* Na3Sb [P63/mmc]: HSE06+D3 magnetic moment 0.0 Bohr magnetons per atom
* CdPt₃O₆ [Cmmm], temperature: 300: Boltzmann equation in the hybrid HSE06 average lattice thermal conductivity at room temperature from the Boltzmann transport equation (HSE06) 44.35 W/(m K), lattice thermal conductivity along the least conductive direction at room temperature (BTE, HSE06) 33.39 W/(m K), lattice thermal conductivity anisotropy ratio κ_max/κ_min at room temperature (BTE, HSE06) 1.72, mean relative phonon linewidth at room temperature (BTE, HSE06) 0.46 %, wave-like tunneling fraction of κL at room temperature from the Boltzmann transport equation with HSE06 0.31 %
* Ba₆Y₂Fe₄O₁₅ [P2/c]: r2SCAN+U site magnetic moment (max.) 3.74 μ_B, saturation magnetization 0.00 T, magnetic energy difference ΔE = E_other − EFM (lowest-energy other order) -59 meV per magnetic atom
* Nb2NiAs [P21/m], (11-2) surface, no spin: DFT-r2SCAN vacuum work function 4.3 eV
* CaZr₂Rh₃ [P4/mmm]: DFT-r2SCAN shear modulus 43 GPa, E-modulus 115 GPa
* BiGa₂S₄ [P4/nnc]: DFT-HSE06 theoretical electronic band gap 3.3 eV
* AcMg [Pm3̄m]: Eliashberg theory (on r2SCAN's linear response, with PBEsol's spin-orbit correction) r2SCAN electronic specific heat coefficient γ, including any spin-orbit correction 9.56 mJ/(mol K²), superconducting transition temperature from anisotropic Eliashberg theory in r2SCAN, including any correction for spin-orbit coupling 2.1 K, r2SCAN e-ph coupling parameter λ (incl. SOC correction, if any) 0.66, r2SCAN superconducting transition temperature from isotropic Eliashberg theory including any spin-orbit correction 1.9 K, clean-limit London penetration depth (r2SCAN, with any spin-orbit correction) 75 nm, ξ0 (clean limit, r2SCAN + any SOC correction) 150 nm
* CaFeOSe [Pnma]: r2SCANh mean atomic volume 19 Å^3/atom
* Bi₂SeS₂ [R3̄m]: r2SCAN+D4 ΔHf -0.4 eV per atom
* Na₃CuFe₂O₆ [C2/m]: r2SCAN+U with the gap of HSE06, with independent particles Im(ñ) of the film at 248 nm 0.67, film refractive index at 248 nm 2.02
* Mg2CdZn2S5 [Cmc21], temperature: 300, grain: 20: DFT-r2SCAN lattice thermal conductivity along the c axis at room temperature (BTE, r2SCAN) 9.23 W/(m K)
* ErMgTl [P6̄2m], gap: HSE06, wavelength: 365, period: 40, width: 12, height: 150: Meep, on r2SCAN polarization extinction ratio (PER) of the wire grid at 365 nm 30.7 dB, transmittance of the wire-grid polariser at a wavelength of 365 nm 81 %
* Ni₂Sb₃Te [Pm]: the bands' velocities (r2SCAN, with PBEsol's spin-orbit correction) Drude plasma frequency calculated with r2SCAN 4.24 eV
* MgHfO3 [R-3], temperature: 300: DFT-r2SCAN lattice thermal conductivity along the c axis at room temperature (BTE, r2SCAN) 9.52 W/(m K)
* Pr₁₂Ni₆Zn(110) slab [Im3̄], no spin: DFT-r2SCAN surface energy σ 0.9 J/m2
* TiWCu [P4/nmm]: DFT-PBEsol shear modulus 92 GPa, E-modulus 239 GPa
* caesium cadmium triiodide (CsCdI₃) [P6₃/mmc]: r2SCAN+rVV10 mean atomic volume 42 Å^3/atom
* LiNb₂O₅(011̄) slab [P1]: DFT-r2SCAN (remark: may be polar) surface energy σ 1.0 J/m2
* Pt₂Au(011̄2) slab [P3̄m1]: DFT-r2SCAN surface energy σ 1.4 J/m2
* KEuMo2O8 [P-1]: r2SCAN, Reuss's bound at 300 K r2SCAN Reuss-averaged bulk modulus at room temperature 44.7 GPa
* GaSiO₃ [P1]: DFT-HSE06 magnetic moment 0.0 Bohr magnetons per atom
* Ba₃GaN₃ [P6₃/m]: DFT-r2SCAN magnetic moment 0.0 Bohr magnetons per atom
* Ag3PSe4 [Pmn21]: DFT-HSE06 smallest HSE06 direct gap between the first and second conduction bands near the band edge (up to 5 eV) 0.75 eV, average effective mass of the heavier carrier (HSE06) 1.09 mₑ
* L12 TaRh3 [Pm-3m]: revTPSS mean atomic volume 14 Å^3/atom; vs measured: volume 14.38 Å³/atom (diffraction)
* NaY(SeO₃)₂(110) slab [Pna2₁]: DFT-r2SCAN VBM depth below vacuum 6.0 eV
* AlSb [F-43m]: DFT-HSE06 theoretical direct band gap 2.31 eV; vs measured: smallest direct gap 2.22 eV (zincblende, 298 K, electroreflectance)
* Zn₂GeSe₄(001) slab [I4̄]: r2SCAN+rVV10 surface energy σ 0.6 J/m2
* Ba₅YO₆ [C2/m]: isotropic Eliashberg theory in r2SCAN superconducting transition temperature from isotropic Eliashberg theory 0.0 K
* wurtzstannite copper cadmium germanium sulfide: an optimally tuned hybrid (PBE-based, with a spin-orbit correction) theoretical energy difference ΔEg between the smallest direct and fundamental band gaps using the optimally tuned (OT) hybrid 0.00 eV
* BaPbHf₂O₆ [Imm2]: DFT-HSE06 theoretical direct band gap 5.12 eV, density 9.15 g/cm^3, decomposition energy (negative if stable) 21 meV per atom
* Lu3InS6 [Cmc21], (221) surface: r2SCAN+rVV10 surface energy σ 0.7 J/m2
* Li₆TaNbTe₈ [P4̄m2]: DFT-r2SCAN density 3.79 g/cm^3, decomposition energy (negative if stable) 56 meV per atom, cohesion energy 3.43 eV per atom